First-principles data

DFT-r2SCAN predicts that LaY$_2$MnO (P4/mmm) has an average volume per atom of 23.1 Å³ per atom.
r²SCAN+rVV10 predicts that BaBeI$_4$ (P4/nbm) has an average volume per atom of 39.3 Å³ per atom.
DFT-PBEsol predicts that BaAg$_2$Ge$_2$ (I4/mmm) has an average volume per atom of 22.1 Å³ per atom. As measured, it has a volume of 22.42 Å³/atom (diffraction).
DFT-r2SCAN gives CaLa2Se4 (I-42d) (no spin) an average volume per atom of 26.6 Å³ per atom.
DFT-r2SCAN predicts that Zr$_2$BeN (Cmcm) has an average volume per atom of 14.0 Å³ per atom.
DFT-PBE predicts that Cs$_2$TaCl$_6$ (Fm$\bar{3}$m) has an average volume per atom of 33.5 Å³ per atom. In the lab, Cs2TaCl6 (Fm-3m) shows a volume of 30.10 Å³/atom (200 K, diffraction).
DFT-r2SCAN gives half-Heusler ThRhSb an average volume per atom of 25.1 Å³ per atom.
DFT-r2SCAN gives NaCl-type lanthanum nitride an average volume per atom of 18.7 Å³ per atom. Measurements on it find a volume of 18.30 Å³/atom (diffraction).
r²SCAN+rVV10 gives Ag$_3$Au$_5$S$_4$ (P1) an average volume per atom of 20.6 Å³ per atom.
DFT-r2SCAN predicts that Ag$_5$Re$_3$O$_{12}$ (P1) (spin-restricted) has an average volume per atom of 18.8 Å³ per atom.
r²SCAN+U gives NaV$_2$F$_6$ (Pc) an average volume per atom of 13.1 Å³ per atom.
DFT-r2SCAN gives Co2SiP (P21/c) an average volume per atom of 11.3 Å³ per atom.